According to DFT-r2SCAN, Rb2Be3(CN2)4 (C2, No. 5) has a volume of 15 Å³/atom.

According to RPBE against the same structure, Rb2KScF6 (R3, No. 146) (compare: structure) has an energy in RPBE above the lower structure in its try's report of 19 meV per atom.

At the r2SCAN+U level, NiCoF6 (C2/m, No. 12) shows a density of 4.02 g/cm³ and an energy above competing phases of 32 meV/atom.

At the DFT-PBE level, inverse perovskite Sm3InN shows a volume of 24 Å³/atom. Experimentally, it has a volume of 23.64 Å³/atom (diffraction).

According to DFT-r2SCAN, CsCo2F6 (Fd-3m, No. 227) has a density of 4.43 g/cm³, a cohesive energy of 4.20 eV/atom and a states at Fermi level of 0.54 per eV per atom.

According to r2SCAN+U with independent particles and HSE06's gap, where absorption reaches 1 per μm, NaTi2O4 (P1, No. 1) (gap: HSE06, wavelength: 589, thickness: 500) (remark: by direct transitions alone, 0.12 eV above the indirect gap) has a photon energy at which absorption reaches 1 per μm of 1.55 eV.

According to DFT-r2SCAN, LuRu2Al (Fm-3m, No. 225) has a magnetic moment of 0.0 μB/atom.

According to DFT-r2SCAN, ZrCo (Cmcm) has a formation energy of -0.2 eV/atom. In experiments on ZrCo (Pm-3m), the formation enthalpy is -71.6 kJ/mol (298 K, direct synthesis calorimetry).

At the DFT-r2SCAN level, AlVO4 (P3121) shows a formation energy of -2.8 eV/atom.

According to DFT-HSE06, half-Heusler LiCaAs has a calculated band gap of 2.4 eV.

At the DFT-HSE06 level, Cs2AgBiCl6 double perovskite (Fm-3m) shows a calculated band gap of 2.9 eV. As measured, it has a band gap of 2.77 eV (double perovskite).

According to DFT-r2SCAN, Ta2AlC MAX phase (nonmagnetic calculation) has a density of 11.67 g/cm³, a cohesive energy of 7.37 eV/atom and a states at Fermi level of 0.31 per eV per atom. Measurements on Ta2AlC (P63/mmc) find a density of 11.46 g/cm³.

At the DFT-r2SCAN level, LiGaO2 (lithium metagallate) (P3221, No. 154) shows a volume of 10 Å³/atom. As measured, LiGaO2 (Pna21) has a volume of 10.75 Å³/atom (diffraction).

According to r2SCAN+rVV10, BaSiO2S (Pna21) has a volume of 20 Å³/atom.

According to DFT-r2SCAN, Sc2HfCu2P4 (P-3m1, No. 164) (nonmagnetic calculation) has a bulk modulus of 116 GPa.

According to r2SCANh, SrZnOS (strontium zinc oxysulfide) (P63mc, No. 186) has a magnetic moment of 0.0 μB/atom.

At the r2SCAN+rVV10 with independent particles and HSE06's gap, at 589 nm level, TlSbTe2 (R-3m) (gap: HSE06, wavelength: 589, thickness: 500) shows a refractive index at 589 nm of 5.91 and a birefringence at 589 nm of 0.098.

At the DFT-r2SCAN level, Rb2VO2(AsO4) (P-1, No. 2) shows a calculated least direct gap of 3.39 eV.

At the rev-vdW-DF2 level, CdI2-type germanium(II) iodide (P-3m1, No. 164) shows a calculated band gap of 1.9 eV. When it is measured, the band gap is 2.59 eV (optical measurement).

At the DFT-r2SCAN level, SrNi2As2 (I4/mmm) shows a bulk modulus of 66 GPa.

At the DFT-r2SCAN level, ordered Na0.5Li0.5VCl3 (R3, No. 146) shows a lead of parallel spins with both orders on one structure of -15.3 meV per magnetic atom, a change of the lead of parallel spins for each 1% more volume of 1.66 meV per magnetic atom, an excess volume of parallel spins over the opposed order of 0.76 %, a size of the moments with parallel spins over that in the opposed order of 1.01, a size of the change in the lead of parallel spins for 1% more volume of 1.66 meV per magnetic atom and a size of the change of volume that would bring the two orders level of 7.1 %.

At the evGW0 from PBE level, IrTeBr (P63mc, No. 186) shows a least direct gap by evGW0 of 2.14 eV.

At the r2SCAN+rVV10 level, CsCu2GaSe3 (Ama2, No. 40) shows a formation energy of -0.7 eV/atom.

At the DFT-r2SCAN level, KPS3 (Immm) shows a magnetic moment of 0.0 μB/atom.

According to r2SCAN+rVV10, TlF (thallium monofluoride) (P4/nmm, No. 129) has a shear modulus of 12 GPa and a Young's modulus of 31 GPa.

At the the Bethe-Salpeter equation (on r2SCAN's bands) level, La2ICl2 (C2/m, No. 12) (gap: HSE06) shows a binding energy of the lowest singlet exciton by the Bethe-Salpeter equation of 0.273 eV, a height of the first bright exciton above the lowest singlet of 103 meV, a total oscillator strength of the first bright exciton of 0.22 per nm³, a best-polarised oscillator strength of the first bright exciton of 0.7 per nm³ and a height of the lowest singlet exciton above the lowest triplet of 145.2 meV.

According to DFT-r2SCAN, KCr2H7 (Amm2, No. 38) has a spin polarisation of a current along its best direction of 0.0 %, a largest altermagnetic splitting of 0.00 eV, a mean altermagnetic splitting of 0.000 eV and a lead of the best altermagnetic order over the best other of -204.9 meV per magnetic atom.

According to r2SCAN+U, Bi2ZnFeO6 (Pm, No. 6) has a calculated least direct gap of 0.11 eV.

At the DFT-r2SCAN level, ScMnCo4 (P63mc, No. 186) shows a volume of 13 Å³/atom.

At the DFT-HSE06 level, ArTl2SiF6 (I4/mmm) shows a calculated least direct gap of 5.93 eV.

At the DFT-PBE level, TiMn (Pm-3m, No. 221) shows a volume of 13 Å³/atom.

At the DFT-r2SCAN level, Gd2NF2 (P-3m1, No. 164) shows a formation energy of -3.0 eV/atom.